First-principles data

Crystal	Space group	System	Functional	Remark	Result	expt.
tetragonal ZrVAl<sub>2</sub>	P4/mmm, no. 123	constrained to the TiVAl<sub>2</sub> lattice	r²SCAN	-	D(E) averaged from about 0.2 eV below to about 0.2 eV above E<sub>F</sub> 0.532 states/eV per atom; mean Fermi speed 4.552 10⁵ m/s; directionally averaged bare plasma frequency 5.123 eV; Drude ħω_p (ab-plane component) 5.028 eV; bare c-axis plasma frequency ω<sub>p</sub>,c 5.309 eV; product of resistivity and electron mean free path, averaged over directions 10.76 10⁻¹⁶ Ω m²	-
B1 AlN	-	+1.6% uniaxial strain parallel to [111]	DFT-LDA	-	E(ε) − E(0) 4.194 meV per atom; σ<sub>uniaxial</sub> (tensile > 0) 10.99 GPa	-
triclinic Hf<sub>2</sub>Nb<sub>5</sub>VS<sub>12</sub>	P1, no. 1	-	HSE	-	enthalpy of formation -1.25 eV per atom	-
LaZrCo2Ga2	P-3m1	-	GGA-PBEsol	-	bulk modulus 103 GPa	-
trigonal H<sub>2</sub>AsPZrO<sub>6</sub>	P3, no. 143	-	DFT-LDA	-	hole eff. mass (directional harmonic avg.) 1.463 mₑ; polycrystalline shear modulus in the Voigt-Reuss-Hill approximation 25.12 GPa; VRH-averaged elastic modulus E 58.35 GPa; highest Gamma-point phonon wavenumber of the calculated cell 2448 cm-1; ΔH<sub>mix</sub> relative to H<sub>2</sub>P<sub>2</sub>ZrO<sub>6</sub> (P-3) and H<sub>2</sub>As<sub>2</sub>ZrO<sub>6</sub> (P-3) 4.237 meV per atom; VRH Poisson's ratio 0.161	-
AgInGeSe4	I-4	+0.5% uniaxial strain along [001]	r2SCAN+D3(BJ)	-	E(ε) − E(0) 0.057 meV per atom; σ<sub>uniaxial</sub> (tensile > 0) 0.141 GPa	-
In3Ga3S3Te2Se	P31m	-	rev-vdW-DF2	doubtful: it includes the strain energy of another functional's geometry	enthalpy of formation -0.42 eV per atom	-
tetragonal LaPd<sub>5</sub>P	P4/mmm, no. 123	-	PET-OMat-S (machine-learned potential)	without LO-TO splitting	highest phonon wavenumber at q = 0 (without LO–TO splitting) 275 cm-1	-
trigonal TaWS<sub>3</sub>Te	P3m1, no. 156	+3% uniaxial strain parallel to [1-100]	AM05	-	D(E) averaged from about 0.2 eV below to about 0.2 eV above E<sub>F</sub> 0.439 states/eV per atom	-
Ruddlesden-Popper Sr3Fe2O6	I4/mmm	+1.5% shear strain between [001] and [110]	r²SCAN	not the ground state	min. optical phonon freq. at Γ (imag. as negative) 85.82 cm-1	-
monoclinic Mg<sub>3</sub>Ge<sub>2</sub>CN<sub>6</sub>	C2/m, no. 12	-	GGA-PBEsol	doubtful: it relaxed to a cell whose proportions differ from the given one's by over 8%	atomic volume 12.1 Å³/atom	-
rhombohedral Rb<sub>3</sub>YCl<sub>6</sub>	R-3, no. 148	-	DFT-LDA	-	enthalpy of formation -2.48 eV per atom	-
tetragonal ordered Hg<sub>0.5</sub>Zn<sub>0.5</sub>Te	I-42d, no. 122	-	HSE	-	atomic volume 32.0 Å³/atom	-
HfMnAuRh	F-43m	-	SCAN	-	D(E) averaged from about 0.2 eV below to about 0.2 eV above E<sub>F</sub> 0.545 states/eV per atom; mean Fermi speed 6.385 10⁵ m/s; near-E<sub>F</sub> spin polarization -12.82 %; maximum atom-resolved spin moment 4.175 μB	-
CrB-type YGe	-	+1.6% (001) biaxial strain	PET-OMAD-S (machine-learned potential)	-	atomic volume 22.5 Å³/atom	-
GdCuMnGe2	I-4m2	-	HISS	-	calculated band-gap energy 0.00 eV	-
4H-SiC	-	at a pressure of 7.5 GPa	r²SCAN	-	bulk modulus 256 GPa	SiC (4H, P63mc) at ambient pressure: bulk modulus 220 GPa (300 K)
hexagonal MnAl<sub>5</sub>	P-62m, no. 189	+1.5% (0001) biaxial strain	DFT-LDA	without LO-TO splitting	highest phonon wavenumber at q = 0 (without LO–TO splitting) 414 cm-1	-
trigonal PdAuNiSn	P3m1, no. 156	-	HSE	-	min. optical phonon freq. at Γ (imag. as negative) 87.98 cm-1	-
orthorhombic ordered Ga<sub>0.5</sub>In<sub>0.5</sub>SbTe<sub>3</sub>	Imm2, no. 44	-	optB86b-vdW	doubtful: it includes the strain energy of another functional's geometry	enthalpy of formation -0.10 eV per atom	-
rhombohedral Sc<sub>2</sub>SeP	R-3m, no. 166	-	SCAN+rVV10	-	D(E) averaged from about 0.2 eV below to about 0.2 eV above E<sub>F</sub> 0.382 states/eV per atom; mean Fermi speed 5.692 10⁵ m/s	-
tetragonal Zr<sub>2</sub>NbTe<sub>2</sub>	I4/mmm, no. 139	-	rVV10	-	single-crystal elastic constant C33 53.26 GPa; single-crystal elastic constant C44 18.27 GPa; VRH Poisson's ratio 0.249	-
tetragonal NaLiAg<sub>2</sub>HfS<sub>4</sub>	P-42m, no. 111	+1% (001) biaxial strain	GW (G0W0@r2SCAN)	-	calculated lowest direct bandgap 3.807 eV	-
orthorhombic ordered RbCuS<sub>0.5</sub>Se<sub>0.5</sub>	Amm2, no. 38	-	HSE	-	calculated band-gap energy 2.70 eV	-
ZnSc2Hf	P4/mmm	-	r²SCAN	-	bulk resistivity at room temperature 84.7 μΩ·cm	-
MgSc2SeSTe2	P1	-	r²SCAN	without LO-TO splitting	highest phonon wavenumber at q = 0 (without LO–TO splitting) 329 cm-1	-
orthorhombic Ga<sub>3</sub>BP<sub>3</sub>As	Amm2, no. 38	-	r²SCAN	without LO-TO splitting	highest phonon wavenumber at q = 0 (without LO–TO splitting) 612 cm-1	-
ZrS2	R-3m	-1.5% biaxial strain in the (0001) plane	rev-vdW-DF2	-	calculated lowest direct bandgap 1.540 eV	-
trigonal TiMo<sub>3</sub>S<sub>2</sub>Se<sub>6</sub>	P3m1, no. 156	-1.5% (0001) biaxial strain	r2SCAN+D3(BJ)	-	atomic volume 19.6 Å³/atom	-
rhombohedral ordered In<sub>0.2</sub>Al<sub>0.8</sub>N	R-3m, no. 166	+1.6% (0001) biaxial strain	DSH	doubtful: differences from other cells or methods may come from unequal k-meshes, smearings or other settings	calculated band-gap energy 4.58 eV	In0.2Al0.8N (alloy, P63mc): band gap 4.24 eV (film, along c, 300 K, spectroscopic ellipsometry)
Mg3CuAl3Si2	P-62m	-	r²SCAN	-	calculated band-gap energy 0.00 eV	-
cubic BeMg<sub>3</sub>Te<sub>4</sub>	P-43m, no. 215	-	r²SCAN	-	calculated density 3.998 g/cm^3; nearest-neighbor distance averaged over all atoms 2.612 angstrom; lattice parameter along the a axis 6.266 angstrom; mean nearest-neighbour (NN) distance of magnesium for a coordination number of 4 2.790 angstrom	-